First-principles data

FeRb2I4 (space group P21); r2SCAN+rVV10; magnetic moment: 0.00 μ_B/atom
Ca2TlRbF6 (space group Fm-3m); r2SCAN0; mean atomic volume: 17.5 A^3/atom
Ir2CsSbAs (space group P4/nmm); DFT (r2SCAN); mass per unit volume: 9.10 g cm⁻³; energy of cohesion: 4.54 eV atom⁻¹; density of states at the Fermi level: 0.28 per eV per atom
CdTiB (space group P63/mmc); DFT (r2SCAN); mass per unit volume: 6.73 g cm⁻³; signed distance to the hull of all other phases (positive above): 3 meV per atom; energy of cohesion: 4.57 eV atom⁻¹; density of states at the Fermi level: 0.35 per eV per atom
AuTi5N2 (space group Cmmm); DFT (r2SCAN); theoretical Eg: 0.00 eV
CrB-type GaPr; DFT (r2SCAN) (remark: 4f moments left out; the magnetic order is undecided); highest magnetic moment on any atom: 0.08 μB; saturation magnetisation μ_0M_s: 0.05 T; absolute value of the spin polarization at EF: 45 %; energy change from FM to the most stable non-FM ordering: 4 meV per magnetic atom
Sn6Pt4Sb3Te3 (space group R3); DFT (r2SCAN); mass per unit volume: 8.71 g cm⁻³; energy of cohesion: 3.93 eV atom⁻¹; density of states at the Fermi level: 0.42 per eV per atom
CaBaF4 (space group Pnma); DFT (r2SCAN); enthalpy of formation: -4.14 eV atom⁻¹
AlLiGeO4 (space group R3); DFT (r2SCAN); magnetic moment: 0.00 μ_B/atom
γ-MnO(OH) (space group P21/c); r2SCAN+U; mean atomic volume: 8.5 A^3/atom; vs measured: volume 8.45 Å³/atom (diffraction)
Hf5Bi2S13 (space group C2/m); r2SCAN+rVV10; magnetic moment: 0.00 μ_B/atom
Hf2S3 (space group C2/m); DFT (r2SCAN); mass per unit volume: 7.61 g cm⁻³; energy of cohesion: 6.08 eV atom⁻¹; density of states at the Fermi level: 0.40 per eV per atom